DFT results

[DFT-PBEsol] tetragonal HgHfPd in P4/nmm, No. 129: cell volume per atom = 18.7 Å³ per atom
[DFT (r2SCAN)] tetragonal Cs2PtH2 in I4/mmm, No. 139: cell volume per atom = 26.4 Å³ per atom
[DFT (LDA)] cubic TaNiSi in F-43m, No. 216, (001) biaxial strain, ε = +1%: cell volume per atom = 14.5 Å³ per atom
[hybrid DFT (HSE06)] LiF in P63/mmc: cell volume per atom = 9.4 Å³ per atom; vs measured: LiF (Fm-3m): volume 8.17 Å³/atom (diffraction)
[r2SCAN+D3(BJ)] tetragonal CsRbLi2S2 in P4mm, No. 99: cell volume per atom = 24.3 Å³ per atom
[DFT-PBEsol] triclinic Ag2ZnSiS2TeSe in P1, No. 1: cell volume per atom = 22.8 Å³ per atom
[DFT (r2SCAN)] trigonal InAl3Sb2P2 in P3m1, No. 156, under uniaxial strain of +1% in the [1-100] direction: cell volume per atom = 26.2 Å³ per atom
[DFT-PBEsol] tetragonal AlB2N3 in P-4m2, No. 115, (001) biaxial strain, ε = +0.5%: cell volume per atom = 7.3 Å³ per atom
[TM] tetragonal ZrAuIn2 in P4/mmm, No. 123: cell volume per atom = 20.1 Å³ per atom
[AM05] hexagonal KLuO2 in P6_3/mmc, No. 194: cell volume per atom = 15.2 Å³ per atom
[DFT (r2SCAN)] monoclinic Ni8AgAu in P2/m, No. 10: cell volume per atom = 12.1 Å³ per atom
[DFT (r2SCAN)] trigonal MgCdZnSe3 in P3m1, No. 156: cell volume per atom = 25.9 Å³ per atom
[GFN1-xTB (tight binding)] orthorhombic Ga2AlP3 in C222, No. 21: cell volume per atom = 22.1 Å³ per atom
[HISS] orthorhombic Cu2HgPbS2Te2 in Fmm2, No. 42: cell volume per atom = 26.1 Å³ per atom
[rVV10] rhombohedral Ga2Se2Te in R-3m, No. 166: cell volume per atom = 24.8 Å³ per atom; vs measured: Ga2Se2Te (I41md): volume 28.26 Å³/atom (diffraction)
[MACE-MPA-0 (machine-learned potential)] MgB2GeN4 in I-42m, +1.2% uniaxial strain along [100]: cell volume per atom = 8.7 Å³ per atom
[DFT-PBEsol] Hf2ZrRh in P4/mmm: cell volume per atom = 19.1 Å³ per atom
[DFT (r2SCAN)] trigonal Ba2H2O2ClBr in P3m1, No. 156: cell volume per atom = 22.9 Å³ per atom
[PET-OMat-S (machine-learned potential)] L12 CrPd3, under uniaxial strain of -1% in the [001] direction: cell volume per atom = 14.8 Å³ per atom
[DFT (r2SCAN)] tetragonal Y2VPO8 in I-4m2, No. 119: cell volume per atom = 12.7 Å³ per atom
[DFT-PBEsol] rhombohedral Ti7TaC4 in R3m, No. 160: cell volume per atom = 13.1 Å³ per atom
[PET-OMAD-S (machine-learned potential)] tetragonal CsNaS in P4_2/mmc, No. 131: cell volume per atom = 35.4 Å³ per atom; vs measured: CsNaS (P4/nmm): volume 30.43 Å³/atom (diffraction)
[BEEF-vdW] trigonal In2GaAlP4 in P3m1, No. 156: cell volume per atom = 23.7 Å³ per atom
[SCAN] orthorhombic Al3BSb4 in Pmm2, No. 25: cell volume per atom = 26.3 Å³ per atom
[DFT (r2SCAN)] Pt3Cd in Pm-3m, +1.6% biaxial strain in the (001) plane: cell volume per atom = 16.2 Å³ per atom
[rVV10] Li2CdSnTe4 in I-4: cell volume per atom = 33.8 Å³ per atom
[PET-MAD-S 1.6+D3(BJ) (machine-learned potential)] SnGe3S8 in C2/m: cell volume per atom = 20.5 Å³ per atom
[rMS-RPBEl] BaPt2P4 in Immm: cell volume per atom = 19.8 Å³ per atom
[DFT-PBEsol] tetragonal Mg2SSe in P-4m2, No. 115: cell volume per atom = 24.3 Å³ per atom
[BLYP] cubic Cu2Al in Fm-3m, No. 225: cell volume per atom = 16.5 Å³ per atom
[DFT (r2SCAN)] monoclinic MgYCuP2 in Cm, No. 8: cell volume per atom = 18.9 Å³ per atom
[MACE-MPA-0+D3(BJ) (machine-learned potential)] hexagonal NaIrTe2 in P6_3/mmc, No. 194: cell volume per atom = 24.9 Å³ per atom